rock salt hafnium(IV) carbide (biaxially strained by +1.5% in the (110) plane) was studied in GGA-PBE (remark: without LO-TO splitting), where its ω$_{max}$(Γ) equals 431 cm⁻¹. Within GGA-PBE, ordered Ga$_{0.5}$Al$_{0.5}$P$_{0.75}$As$_{0.25}$ [Amm2, #38] is found to have a calculated E$_{g}$^dir of 1.411 eV. Within MACE-MPA-0 (machine-learned potential), Ga$_{2}$NP [P-4m2, #115] (pressure: 4 GPa) is found to have a mean atomic volume of 15 Å³ per atom. Within GGA-PBEsol, ordered Hf$_{0.5}$Zr$_{0.5}$O$_{2}$ [I4$_{1}$/a, #88] (under biaxial strain of +4.5% in the (001) plane, other dimensions fixed) is found to have a mean nearest-neighbour (NN) spacing of 2.087 Å, a shortest Hf–X distance (X in the first shell) of 2.077 Å and a first-shell Hf bond distance (max.) of 2.077 Å. TaC [P63/mmc] (started as NiAs type) was studied in PET-OMat-S (machine-learned potential), where its polycrystalline shear modulus in the Voigt-Reuss-Hill approximation equals 141.9 GPa, its VRH Young's modulus equals 364.1 GPa and its energy difference ΔE vs. the rock salt (B1) structure equals 342.5 meV per atom. When TaC (B1, Fm-3m) is measured, the shear modulus is 220 GPa (300 K). When TaC (Fm-3m) is measured, the Young's modulus is 560 GPa. HfZrCN [P2/m] (-1% uniaxial strain along [001]) was studied in GGA-PBEsol, where its first-shell N bond distance (max.) equals 2.302 Å and its average strain perpendicular to the loading direction equals 0.228 %. Within WC, zinc blende mercury(II) telluride is found to have a mean atomic volume of 35 Å³ per atom. Measurements on it find a volume of 34.01 Å³/atom (diffraction). the Ag-Cu-Sn compound AgCu$_{2}$Sn [P4/mmm, #123] was studied in DFT-LDA, where its density of electronic states g(E) within roughly 0.2 eV on either side of the Fermi level equals 0.281 states/eV per atom and its average Fermi velocity equals 11.17 10⁵ m/s.